When Li2SnTeO6 in Pnn2 is calculated with DD-RSH-CAM with spin-orbit coupling, the calculated VBM–CBM gap is 6.40 eV. When it is measured, the band gap is 4.0 eV. When Hg17Be15Te32 in I-4 (non-spin-polarized) is calculated with HSEsol, the calculated VBM–CBM gap is 1.76 eV. When K5BrCl4 in R-3m is calculated with HSE06 hybrid DFT, the calculated VBM–CBM gap is 5.80 eV. We ran HSE06 hybrid DFT on Zr7N8 in P-1 and found that its calculated VBM–CBM gap is 0.00 eV. We ran r²SCAN0 on Ba24TiSi7O40 in I-4m2 and found that its calculated VBM–CBM gap is 5.84 eV. When LaYSiO4(CN2) in P21/c is calculated with HSE06 hybrid DFT, the calculated VBM–CBM gap is 5.25 eV. When Zn2Ga2O5 in R3m is calculated with HSE06 hybrid DFT, the calculated VBM–CBM gap is 3.00 eV. We ran HSE06 hybrid DFT on Na3SnTaSi3O12 in Cc and found that its calculated VBM–CBM gap is 5.69 eV. We ran HSE06 hybrid DFT on ThB2O5 in C2/c and found that its calculated VBM–CBM gap is 6.94 eV. When Mg16SbS15 in Fmm2 is calculated with r²SCANh, the calculated VBM–CBM gap is 1.25 eV. We ran HSE06 hybrid DFT on Sr3Ta2O8 in C2/c and found that its calculated VBM–CBM gap is 5.62 eV. We ran HSE06 hybrid DFT on Ca(SeCN)2 in C2/c and found that its calculated VBM–CBM gap is 4.08 eV. When CsKSn2O3 in R-3m is calculated with HSE06+D3, the calculated VBM–CBM gap is 1.65 eV. When cadmium hafnate (CdHfO3) in R-3 is calculated with r2SCAN meta-GGA, the calculated VBM–CBM gap is 3.59 eV. When FeSi-type ruthenium monosilicide in P213 is calculated with HSE06 hybrid DFT, the calculated VBM–CBM gap is 0.75 eV. Measurements on it find a band gap of 0.31 eV (activated resistivity). We ran r2SCAN meta-GGA on Hf15CdSi16 in Cm and found that its calculated VBM–CBM gap is 0.00 eV. We ran an optimally tuned hybrid with spin-orbit coupling on orthorhombic LISe and found that its calculated VBM–CBM gap is 3.16 eV. In the lab, it shows a band gap of 2.83 eV (300 K, UV-vis-NIR transmission). We ran r²SCANh on Mg7BeAl16Ge8N32 in I-42m and found that its calculated VBM–CBM gap is 4.75 eV. We ran r²SCANh on B16BiAs8P7 in I-4 and found that its calculated VBM–CBM gap is 1.53 eV. When Ca15PbGe16O48 in Cm is calculated with r²SCANh, the calculated VBM–CBM gap is 2.81 eV. When Sr3GeO in Pnma (start: HSE06) is calculated with G0W0@HSE06 with spin-orbit coupling, the calculated VBM–CBM gap is 1.07 eV. We ran r2SCAN meta-GGA on ScMn6GaSn5 in P-6m2 and found that its calculated VBM–CBM gap is 0.00 eV. When Ag2AlBO4 in I-4 is calculated with HSE06 hybrid DFT, the calculated VBM–CBM gap is 2.47 eV. When CaCd2P2 in P-3m1 is calculated with r2SCAN meta-GGA, the calculated VBM–CBM gap is 1.34 eV. In experiments on it, the band gap is 1.58 eV (powder, photoluminescence).